According to PET-OMAD-S+D3(BJ) (machine-learned potential), ordered Cd0.5Zn0.5Cl2 in C2/m, no. 12 has a lowest optical phonon at the zone centre (negative if imaginary) of 58.27 cm⁻¹.
According to PET-OMAD-S (machine-learned potential), AuAgAl in R3m has a lowest optical phonon at the zone centre (negative if imaginary) of 64.31 cm⁻¹.
According to Stillinger-Weber (force field), CdZnSeTe in R3m (+1.2% biaxial strain in the (10-10) plane) has a lowest optical phonon at the zone centre (negative if imaginary) of 68.27 cm⁻¹.
According to DFT (PBEsol), niobium phosphide (NbP) in P-6m2, no. 187 has a lowest optical phonon at the zone centre (negative if imaginary) of 341.7 cm⁻¹.
At the MACE-MPA-0 (machine-learned potential) level, PbReO3 in P63mc (remark: doubtful: it relaxed to a cell whose proportions differ from the given one's by over 8%) shows a lowest optical phonon at the zone centre (negative if imaginary) of -99.44 cm⁻¹.
According to r2SCAN meta-GGA, a sheet of Bi2Te3 (+0.75% biaxial strain in its plane) has a lowest optical phonon at the zone centre (negative if imaginary) of 35.61 cm⁻¹.
At the optB88-vdW level, lithium silver chloride (LiAgCl2) in R3m, no. 160 shows a lowest optical phonon at the zone centre (negative if imaginary) of 32.56 cm⁻¹.
According to DFT (PBEsol), B1 LiF (+1.6% [001] uniaxial strain, lateral dimensions fixed) has a lowest optical phonon at the zone centre (negative if imaginary) of 259.5 cm⁻¹, a mean electronic relative permittivity of 2.078, a long-wavelength refractive index (mean over directions) of 1.442 and a birefringence (extraordinary less ordinary index) of 0.003. Measurements on unstrained LiF (Fm-3m) find a refractive index of 1.445 (single crystal, at 193.5 nm). Measurements on unstrained LiF (rock salt, Fm-3m) find an electronic permittivity of 1.92.
According to PBE+D3(BJ), tungsten sulfide (WS2) in P63/mmc, no. 194 (uniaxially strained by +2% along [11-20]) has a lowest optical phonon at the zone centre (negative if imaginary) of 28.13 cm⁻¹, a mean electronic relative permittivity of 11.73 and a long-wavelength refractive index (mean over directions) of 3.425. Measurements on unstrained WS2 (3R, R3m) find an electronic permittivity of 19 (in the basal plane, 298 K, derived from reflectance at 0.83 um). Measurements on unstrained WS2 (layered, uniaxial, P63/mmc) find a refractive index of 2.44 (at 1550 nm, along c, spectroscopic ellipsometry).
At the DFT (PBE) level, platinum silicide (PtSi) in P213, no. 198 shows a lowest optical phonon at the zone centre (negative if imaginary) of 50.88 cm⁻¹.
According to MACE-MPA-0 (machine-learned potential), ruthenium germanide (Ru2Ge3) in I4/mmm, no. 139 has a lowest optical phonon at the zone centre (negative if imaginary) of 64.66 cm⁻¹.
At the DFT (PBEsol) level, tetragonal perovskite BaTiO3 (+1.5% equibiaxial strain in (001), other strain components zero) shows a lowest optical phonon at the zone centre (negative if imaginary) of -201.3 cm⁻¹, a mean electronic relative permittivity of 6.272 and a long-wavelength refractive index (mean over directions) of 2.504. Measurements on unstrained BaTiO3 (P4mm) find an electronic permittivity of 5.76 (approximate, square of visible refractive index 2.4) and a refractive index of 2.365 (at 546 nm).
At the DFT-LDA level, a two-dimensional crystal of indium telluride (InTe) (under an in-plane biaxial strain of -1%) shows a lowest optical phonon at the zone centre (negative if imaginary) of 31.48 cm⁻¹.
At the PET-MAD-S 1.6+D3(BJ) (machine-learned potential) level, 2H-AgGaO2 ((0001)-plane biaxial strain: -2.4%) shows a lowest optical phonon at the zone centre (negative if imaginary) of 30.57 cm⁻¹.
At the PET-OMat-S (machine-learned potential) level, In2AlN2As in P3m1, no. 156 shows a lowest optical phonon at the zone centre (negative if imaginary) of 31.89 cm⁻¹.
At the CHGNet 0.3.0 (machine-learned potential) level, hexagonal diamond Si in P63/mmc shows a lowest optical phonon at the zone centre (negative if imaginary) of 148.2 cm⁻¹.